At the DFT (PBE) level, VTiO4 [Cmmm] (keeping the GeTiO4 lattice) shows a magnetic moment of 0.17 μB per atom.

At the PET-OMat-S (machine-learned potential) level, Ru2Co2Cu3Al7 [P4mm] (at 6 GPa) shows a volume of 12.4 A^3/atom.

At the CHGNet 0.3.0 (machine-learned potential) level, Ce2ZrO6 [Immm] shows a volume of 12.8 A^3/atom.

According to DFT (PBE), tricobalt tetrasulfide [Fd-3m] has a ρ of 5.055 g/cc, a ⟨d_NN⟩ of 2.165 angstrom, a lattice constant a of 9.290 angstrom and an average of the 4 shortest interatomic distances from the S site of 2.225 angstrom. Experiment gives it a density of 4.8 g/cm³ (linnaeite) and a = 9.401 Å (linnaeite, spinel type, 298 K, X-ray diffraction).

According to MACE-MPA-0 (machine-learned potential), DyNiSb [F-43m] has a minimum optical phonon frequency ω_min at the Γ point (imaginary modes negative) of 148.2 cm⁻¹.

According to DFT (PBEsol), ZrTaSi2 [P21/m] (-2.4% strain along the [001] axis, no transverse cell relaxation) has a ⟨d_NN⟩ of 2.523 angstrom, a shortest Ta nearest-neighbour distance of 2.607 angstrom and a first-shell Ta bond distance (max.) of 2.760 angstrom.

At the DFT (PBE) level, Pb2AsNbO6 [Pmm2] shows an electron effective mass of 0.36 mₑ.

According to DFT (PBEsol), Tl3SbS3 [R3m] (shear strain of +2.25% between the [0001] and [1-100] directions) (remark: doubtful: the k-points may have missed a band edge, or a crossing of bands) has an electron effective mass of 0.27 mₑ. In experiments on unstrained Tl3SbS3 (R3m), the electron mass is 0.12 m_e (10 K, from exciton line shapes in wavelength-modulated reflection).

According to vdW-DF, a 2D form of MoVS4 (uniaxially strained in-plane by +2%, normal to a shortest lattice vector, remaining dimensions unchanged) has a workfunction of 6.15 eV.

At the HSE06@PBE level, ordered Cd0.75Zn0.25S [Pm] (-1% isotropic strain within the (001) plane) shows a calculated minimum direct energy gap of 2.184 eV.

According to DFT (PBE), Be3Fe20C6 [Fm-3m] has a largest local magnetic moment (spin contribution) of 2.030 μ_B.

According to GFN1-xTB (tight binding), Si5Ge4Sn [R3m] has a DOS near E_F (about ±0.2 eV) of 0.075 states/eV per atom.

According to DFT (PBEsol), CaCo2P2 [I4/mmm] has a ρ × λ (directional average) of 13.00 10⁻¹⁶ Ω m², a basal-plane resistivity scaling figure of merit (ρ_0λ) of 14.09 10⁻¹⁶ Ω m² and a ρ_0λ along c of 11.26 10⁻¹⁶ Ω m².

At the DFT (LDA) level, a sheet of GeBi2Te4 (remark: doubtful) shows a valence band maximum below the vacuum level of 5.35 eV.

According to DFT (PBE), anduoite (ruthenium diarsenide) (+2% isotropic strain within the (001) plane) has an electron effective mass of 0.72 mₑ.

According to DFT (LDA), HfZrO4 [P-4m2] (-1.5% biaxial strain in the (001) plane) has a lattice constant a of 3.492 angstrom, a c lattice constant of 5.131 angstrom, a ρ of 8.858 g/cc, a ⟨d_NN⟩ of 2.048 angstrom, a shortest Hf nearest-neighbour distance of 2.042 angstrom and a first-shell Hf bond distance (max.) of 2.290 angstrom.

At the DFT (r2SCAN) level, TiTaO4 [Cmmm] shows a DOS near E_F (about ±0.2 eV) of 0.458 states/eV per atom, a spin polarisation near the Fermi level of 75.44 % and a largest local magnetic moment (spin contribution) of 0.448 μ_B.

At the SevenNet-l3i5 (machine-learned potential) level, Y2Sc2AlN5 [R3m] shows a polycrystalline shear modulus in the Voigt-Reuss-Hill approximation of 96.71 GPa, a Hill Young's modulus E_H of 246.3 GPa, a C11 of 304.6 GPa, a C12 of 132.2 GPa, a C13 of 99.60 GPa and a C33 of 359.2 GPa.

According to DFT (LDA), CdZnSeTe [Pmm2] has a lattice constant a of 4.197 angstrom, a b lattice parameter of 4.246 angstrom, a c lattice constant of 6.003 angstrom, a ρ of 5.965 g/cc, a ⟨d_NN⟩ of 2.526 angstrom and a shortest Se nearest-neighbour distance of 2.460 angstrom.

At the DFT (PBE) level, PtNiGe2 [Pmn21] (+1% uniaxial deformation along [001]) shows a volume of 15.5 A^3/atom.

At the PBEsol+D3(BJ)+U level, Sr2Cu3InO7 [Pmmm] (under 4 GPa pressure) shows a calculated electronic band gap of 0.00 eV.

At the PBE+D3(BJ) level, TaWAs2Cl2 [P-6m2] (under 6 GPa pressure) shows a lattice constant a of 2.971 angstrom, a c lattice constant of 13.31 angstrom, a ρ of 9.558 g/cc, a ⟨d_NN⟩ of 2.601 angstrom, a shortest W nearest-neighbour distance of 2.510 angstrom and a first-shell W bond distance (max.) of 2.510 angstrom.

At the DFT (r2SCAN) level, Ca4ZnBi [P4mm] shows a volume of 32.5 A^3/atom.

According to PBE+D3(BJ), Na2Te [Fm-3m] (+2.4% uniaxial strain along [111], other dimensions held) (remark: doubtful: the cell isn't fully relaxed) has a calculated minimum direct energy gap of 2.073 eV.

At the PET-OMat-S (machine-learned potential) level, hexagonal lithium antimonide shows a volume of 19.8 A^3/atom. Experiment gives it a volume of 19.88 Å³/atom (diffraction).

According to DFT (PBEsol), iron chromium sulfide [Fd-3m] (+2.4% uniaxial deformation along [110]) has a DOS near E_F (about ±0.4 eV) of 0.519 states/eV per atom, a spin polarisation near the Fermi level of 79.09 %, a largest local magnetic moment (spin contribution) of 2.700 μ_B, a strain energy per atom of 2.986 meV per atom and a uniaxial stress σ (positive in tension) of 2.414 GPa. In the lab, unstrained FeCr2S4 (Fd-3m) shows an ordered moment of 3.69 μB (for Fe, 4 K, neutron powder diffraction).

According to DFT (PBE), PtNi4 [C2/m] (no spin) (remark: doubtful: it includes the strain energy of another functional's geometry) has an E − E(FM start) of 56.18 meV per Ni atom.

According to DFT (LDA), silicon diselenide [Ibam] (remark: doubtful: it relaxed to a cell whose proportions differ from the given one's by over 8%) has a formation enthalpy of -0.37 eV/atom. Experiment gives it a formation enthalpy of -180 kJ/mol (298 K, thermochemical tables).

According to GW (G0W0 from PBEsol), HfSnO4 [Cmmm] (+1.2% uniaxial deformation along [100]) has a calculated electronic band gap of 3.88 eV.

According to DFT (LDA), Li5GaN2Te [P4/mmm] has a hole effective mass (harmonic mean over directions) of 0.538 mₑ, a polycrystalline shear modulus in the Voigt-Reuss-Hill approximation of 25.58 GPa, a Hill Young's modulus E_H of 64.45 GPa, a C11 of 70.03 GPa and a C12 of 17.19 GPa.

At the MACE-MPA-0 (machine-learned potential) level, ordered In0.5Ga0.5N [R-3m] shows a volume of 11.3 A^3/atom.

At the PET-MAD-S 1.6 (machine-learned potential) level, In2GaP2Bi [P3m1] shows a volume of 27.6 A^3/atom.